Calculated properties

Task: estimate the SevenNet-l3i5+D3(BJ) (machine-learned potential) result for TiSn2S3Se3 [P3m1, trigonal] (remark: without LO-TO splitting).
Answer: highest zone-center phonon 317 cm⁻¹

Task: estimate the r2SCAN result for half-Heusler TaFeSb [F-43m, cubic] (remark: without LO-TO splitting).
Answer: highest zone-center phonon 275 cm⁻¹

Task: estimate the EAM (force field) result for MgAg2 [Cmcm, orthorhombic] (remark: without LO-TO splitting).
Answer: highest zone-center phonon 295 cm⁻¹

Task: estimate the SevenNet-l3i5 (machine-learned potential) result for 2H-InAs (+2.4% biaxial strain in the (11-20) plane, other dimensions held) (remark: without LO-TO splitting).
Answer: highest zone-center phonon 197 cm⁻¹
Experimentally, InAs (P63mc) has a highest zone-centre phonon of 217.2 cm⁻¹ (nanostructure, 78 K, Raman scattering).